DFT results

formula  space group  case  functional  remark  result  experimental value
BiTlTeSe  C2/m  -  PBEsol  -  atomic volume 31.0 Å^3/atom  -
HfTaC₂ (hafnium tantalum carbide)  P4/mmm  1/1 SL  PBEsol  -  atomic volume 11.5 Å^3/atom  -
A15 AlMo₃  Pm3̄n  using the Mo₃Ga cell parameters  PBEsol  -  EPC constant λ 0.290; average distance an electron travels between collisions at 300 K 8.170 nm  -
GaB₂N₂P  I4̄m2  -  PBEsol  -  enthalpy of formation -0.40 eV/atom  -
Sr3Ca  Pm-3m  -  PBEsol  -  bulk modulus K 13 GPa  -
3C-SiC  F-43m  at 4 GPa  PBE  without LO-TO splitting  maximum zone-center phonon frequency (no LO-TO splitting) 791 cm⁻¹  SiC (3C (zinc blende), F-43m) at ambient pressure: highest zone-centre phonon 797.5 cm⁻¹ (292 K, FTIR reflectance)
MgCdSe2  R3m  -  PET-OMAD-S (machine-learned potential)  -  stiffness matrix element C44 11.75 GPa; VRH Poisson's ratio 0.377; polycrystalline longitudinal sound velocity 3.853 km s⁻¹; polycrystalline transverse sound velocity 1.712 km s⁻¹; Debye temperature from elastic constants 191.4 K  -
fcc Ir  Fm3̄m  +3% biaxial strain in (001), no Poisson relaxation  PET-OMat-S (machine-learned potential)  -  E_strained − E_unstrained 58.35 meV/atom; mean in-plane stress σ∥ (positive = tensile) 19.82 GPa  -
β-AgI  P63mc  at 2 GPa  GFN1-xTB (tight binding)  -  atomic volume 34.5 Å^3/atom  AgI (P63mc) at ambient pressure: volume 34.03 Å³/atom (diffraction)
ordered SnSb₀.₂₅As₀.₇₅  Pm3̄m  -  AM05  doubtful  density of states within about 0.4 eV of the Fermi energy 0.368 states/eV per atom  -
Ta₃NbRu₄Sb₄ (tantalum niobium ruthenium antimonide)  P4̄3m  -  PBEsol  -  enthalpy of formation -0.38 eV/atom  -
fcc Cu  -  pressure: 12 GPa  PBEsol  -  atomic volume 10.6 Å^3/atom  Cu (Fm-3m) at ambient pressure: volume 11.49 Å³/atom (180 K, diffraction)
intermetallic RuCu₂Al  P3̄m1  using the AgCu₂Al cell parameters  r2SCAN  -  computed band gap 0.00 eV  -
Cu2AgSn  P-6m2  -  PBEsol  -  density of states within about 0.2 eV of the Fermi energy 0.431 states/eV per atom; Fermi velocity averaged over the Fermi surface 8.840 10⁵ m/s; stiffness matrix element C11 101.1 GPa; stiffness matrix element C12 110.5 GPa; stiffness matrix element C13 76.50 GPa; stiffness matrix element C33 151.0 GPa  -
intermetallic Pt₂Ga₃  P3̄m1  using the Ni₂Ga₃ cell parameters  SCAN  -  density of states within about 0.2 eV of the Fermi energy 0.139 states/eV per atom  -
InN (indium nitride)  F4̄3m  -  PBEsol  -  bulk modulus K 135 GPa  InN (wurtzite, P63mc): bulk modulus 140 GPa (X-ray)